DFT results

According to r²SCAN, Cr5Al [P4/mmm, tetragonal] (remark: doubtful) has a net moment of 0.49 μB/atom.
According to rVV10, chromium sulfide bromide [Pmmn, orthorhombic] has a net moment of 1.00 μB/atom. As measured, CrSBr (Pmmn) has a saturation moment per atom of 0.9167 μB (orthorhombic layered van der Waals, single crystal, in a saturating field, magnetization).
According to HISS, Eu2PdCuP2 [P-6m2, hexagonal] has a net moment of 2.31 μB/atom.
According to BLYP, FeIr2Cd3 [P4/mmm, tetragonal] (remark: not the ground state) has a net moment of 0.51 μB/atom.
At the optB86b-vdW level, D019 Fe3Ga ((10-10) in-plane biaxial strain of +1.6%) shows a net moment of 1.62 μB/atom.
At the GGA-PBEsol level, GdPd2In [Fm-3m, cubic] shows a net moment of 1.79 μB/atom.
At the optB86b-vdW+U level, CaMnF6 [R-3] shows a net moment of 0.38 μB/atom.
According to r²SCAN, MnIr3 [P4/mmm] (remark: not the ground state) has a net moment of 0.00 μB/atom.
At the r²SCAN level, Hf2CrN3 [Immm] (-0.75% biaxial strain in the (001) plane) shows a net moment of 0.43 μB/atom.
According to r²SCAN, Ni5Pd [R32, rhombohedral] has a net moment of 0.67 μB/atom.
At the HSEsol level, Na3MnH6 [R-3, rhombohedral] ((11-20) in-plane biaxial strain of -3.6%, no out-of-plane cell relaxation) shows a net moment of 0.20 μB/atom.
At the GGA-PBEsol level, Fe5Ni [P4/mmm, tetragonal] (remark: not the ground state) shows a net moment of 2.03 μB/atom.
According to HISS, HfV2S2Se4 [P3m1, trigonal] has a net moment of 0.24 μB/atom.
At the HSE level, NbCoPdSi2 [I-4m2, tetragonal] shows a net moment of 0.41 μB/atom.
According to MS1, B20 manganese monogermanide has a net moment of 1.19 μB/atom. When MnGe (P213) is measured, the saturation moment per atom is 1 μB (cubic B20 (FeSi type), ceramic, high-field magnetisation).
At the HSE level, VSe [P63/mmc] (-1% uniaxial strain along [0001]) (remark: not the ground state) shows a net moment of 1.50 μB/atom.